hexagonal La2O2S (P-3m1), +1.2% uniaxial strain along [0001] by MACE-MPA-0 (machine-learned potential) → volume 20.0 A^3/atom; vs experiment: unstrained La2O2S (P-3m1): volume = 19.70 Å³/atom (diffraction)
cubic Laves phase lanthanum dialuminide (Fd-3m, No. 227), under 4.5 GPa pressure by PET-OMAD-S (machine-learned potential) → volume 20.2 A^3/atom
WPdGe (P-62m) by DFT (PBE) → volume 15.4 A^3/atom
TaVCo6 (P-6m2, No. 187) by MACE-MPA-0 (machine-learned potential) → volume 11.7 A^3/atom
ordered MgSe0.5Te0.5 (Pmn21, No. 31) by SevenNet-0 (machine-learned potential) → volume 30.4 A^3/atom
PbTi2SiO8 (P3m1, No. 156) by DFT (r2SCAN) → volume 24.2 A^3/atom
TeSe3 (P4/mmm, No. 123) by MACE-MPA-0 (machine-learned potential) → volume 25.6 A^3/atom
NbMo2WS8 (Imm2, No. 44) by PBE+D3(BJ) → volume 17.6 A^3/atom